compound	symmetry	functional	remark	net magnetization [Bohr magnetons per atom]	measured
tetragonal Na2Tl	I4/mmm	r2SCAN	-	0.00	-
monoclinic B2Ba2CaO6	C2/m	r2SCAN	-	0.00	-
trigonal C4O4Ti7	P-3m1	r²SCAN+rVV10	-	0.00	-
tetragonal Br5CsSn2	I4/mcm	r²SCAN+rVV10	-	0.00	-
BaSrBe4N4	P4/m	r2SCAN	-	0.00	-
orthorhombic Dy2Hg2Sn	Immm	r2SCAN	4f moments left out	0.00	-
alpha-Fe2O3	-	r2SCAN	-	0.00	saturation moment per atom 0.002 μB (α (hematite), in a saturating field, along perpendicular to [111], weak ferromagnetic moment of canted antiferromagnet)
cubic OsTeZr	F-43m	PBE	-	0.00	-
monoclinic La2MnNiO6	-	r²SCAN+U	-	0.50	saturation moment per atom 0.45 μB (cation-ordered double perovskite, powder, 5 K, magnetometry)
Sr3AsN	P63/mmc	HSE06	-	0.00	-
LiSr2PdH5	Pmmm	r2SCAN	-	0.00	-
rhombohedral SbTe3	R-3m	r²SCAN+rVV10	-	0.00	-
orthorhombic Be2PdRh	Cmmm	r2SCAN	-	0.00	-
orthorhombic GeHgNa2	Cmcm	r2SCAN	-	0.00	-
Mg2PdH6	Fm-3m	r2SCAN	-	0.00	-
orthorhombic AlTh	Cmcm	r²SCAN+rVV10	the magnetic order is undecided	0.23	-
orthorhombic MgSc2Se4	Cmmm	HSE06+D3	-	0.00	-
KZnSb	P-6m2	r²SCAN+rVV10	-	0.00	-
tetragonal RhSb2TcZr2	P-4m2	r2SCAN	-	0.00	-
rhombohedral ClLi7P2	R3m	r2SCAN	-	0.00	-
rhombohedral CsH3O3Sn	R3	r²SCAN+rVV10	-	0.00	-
orthorhombic K2O2	Cmce	HSE06	-	0.00	-
monoclinic MgNbO6Ta	P2_1/c	r2SCAN	-	0.00	-
tetragonal K2SbTe3	P4/nmm	r²SCAN+rVV10	-	0.00	-
monoclinic BeO4Rb2Ti	Cc	r²SCAN+rVV10	-	0.00	-
monoclinic HgPdS2	P2_1/c	r²SCAN+rVV10	-	0.00	-
tetragonal KNa2O4V	I-42m	r2SCAN	-	0.00	-
Zn2AlPS2	R3m	PBE	-	0.00	-
orthorhombic NbTa2	Cmme	PBE	-	0.00	-
trigonal BaGeHIn	P3m1	r2SCAN	-	0.00	-
hexagonal LiO2Ta	P6_3/mmc	HSE06	-	0.00	-
NASICON-type LiO12P3Ti2	-	r²SCAN+rVV10	-	0.00	-